Simulation summary

- As₄Se₃Te₃ (space group Cm), (100)-plane biaxial strain: -2%: rVV10 (remark: without LO-TO splitting) ω_max(Γ) 219 1/cm
- CsClF2 (space group C2/m): DFT-r2SCAN G_Hill 2.89 GPa, modulus of elasticity (Hill average) 7.92 GPa, Poisson's ratio (Hill) 0.371, longitudinal wave velocity of the polycrystalline aggregate 2.164 km s⁻¹, S-wave velocity of the polycrystalline material 0.980 km s⁻¹
- HgMgSeTe (space group P3m1): TASK m_e* 0.11 m0
- V₃HfS₃Se₅ (space group P3m1): rVV10 ΔH_f -0.90 eV per atom
- BaCa2Br6 (space group P-31m), +2.4% uniaxial strain along [0001]: TASK theoretical min. direct gap 6.873 eV
- In2Al3P2Sb3 (space group R3m): DFT-PBEsol V/N 27.5 A^3/atom
- ScTe (space group P6₃/mmc), at p = 3 GPa: DFT (LDA) V/N 22.7 A^3/atom [lab value: ScTe (P63/mmc) at ambient pressure: volume = 24.71 Å³/atom (293 K, diffraction)]
- Sn2PtS4Se2 (space group P3m1): r²SCAN+rVV10 ΔH_f -0.52 eV per atom